B2 NiZn: calculated and measured properties

Volume. Calculations give 11.8 Å³/atom with optB86b-vdW, 11.47 Å³/atom with DFT (PBEsol), 12.13 Å³/atom with optB88-vdW, 12.02 Å³/atom with PET-OMat-S (machine-learned potential), 11.44 Å³/atom with r2SCAN+rVV10, 11.49 Å³/atom with OFR2, 12.07 Å³/atom with MACE-MPA-0 (machine-learned potential), 12.27 Å³/atom with LAK, 12.03 Å³/atom with SevenNet-l3i5 (machine-learned potential), 11.57 Å³/atom with r2SCAN meta-GGA, 12.06 Å³/atom with DFT (PBE), 11.8 Å³/atom with HSE06 hybrid DFT, 11.52 Å³/atom with PET-MAD-S 1.6 (machine-learned potential) and 11.05 Å³/atom with DFT-LDA. Measurements give 12.30 Å³/atom (diffraction).

Lattice constant a. Calculations give 2.842 Å with DFT (PBEsol), 2.889 Å with DFT (PBE) and 2.849 Å with r2SCAN meta-GGA. In the lab it is 2.914 Å (β, CsCl type, high-temperature phase), 2.908 Å (β, B2), 2.91 Å (CsCl type) and 2.92 Å (β, cP2).